crystal	symmetry	measured	method	computed band gap [eV]
CuZnTe2	R3m	-	optB86b-vdW	0.00
GaSe	C2/m	GaSe (phase not stated): band gap 2.0 eV	hybrid DFT (HSE06)	2.16
ordered Ta1.5Nb0.5Si	Cmmm	-	DFT (r2SCAN)	0.00
In4Ga2O9	Cmcm	-	hybrid DFT (HSE06)	2.98
Hf5MnGa3	P63/mcm	-	DFT (r2SCAN)	0.00
TaMo4	I4/m	-	DFT (r2SCAN)	0.00
Mo20FeSi42	P2	-	hybrid DFT (HSE06)	0.52
K3TaO4	Pnma	-	hybrid DFT (HSE06)	5.74
ordered Mg0.25Cd0.25Zn0.5Se	R3m	-	hybrid DFT (HSE06)	2.03
LuF3	Pnma	-	hybrid DFT (HSE06)	10.04
KHf12B16Bi7	R3m	-	r2SCAN+rVV10	0.00
NaHgCl3	Pnma	-	hybrid DFT (HSE06)	3.90
Ca2OSe	Pmmm	-	hybrid DFT (HSE06)	2.68
olivine-type CaYGaO4	Pnma	-	hybrid DFT (HSE06)	5.38
Ta8Si5	C2/c	-	DFT-PBEsol	0.00
CuMgBeAlS4	Pc	-	r2SCANh	4.10
FeHfO3	Pnma	-	r2SCAN+U	2.51
pure-silica chabazite (SiO2)	R-3m	SiO2 (quartz, P3121): band gap 9.0 eV (approximate)	hybrid DFT (HSE06)	7.54
ScIn5GaAl5TeS17	P1	-	hybrid DFT (HSE06)	2.95
α-CaAlF5	C2/c	-	hybrid DFT (HSE06)	9.64
C15 HfCo2	-	-	DFT (r2SCAN)	0.00
Hg(NO3)I	Pnma	-	hybrid DFT (HSE06)	3.69
PbSn9O20	P2/c	-	hybrid DFT (HSE06)	2.46
Ag2Te	I4132	Ag2Te (P21/c): band gap 0.06 eV	hybrid DFT (HSE06)	0.65
W17InP2	P4/mmm	-	DFT (r2SCAN)	0.00
Gd2Ge2O7	P41212	-	hybrid DFT (HSE06)	5.69
Cd12Zn4OTe15	R3m	-	HSEsol	1.07
Ge2S3	Pnma	-	hybrid DFT (HSE06)	0.99
Co2Mn4O11	P-1	-	r2SCAN+U	1.05
Ta5W17GeAs	I4mm	-	DFT (r2SCAN)	0.00
Li3Ag14GaBr18	P31m	-	HSE06 with spin-orbit coupling	1.99
Mg4Sc5In3S16	R-3m	-	hybrid DFT (HSE06)	2.86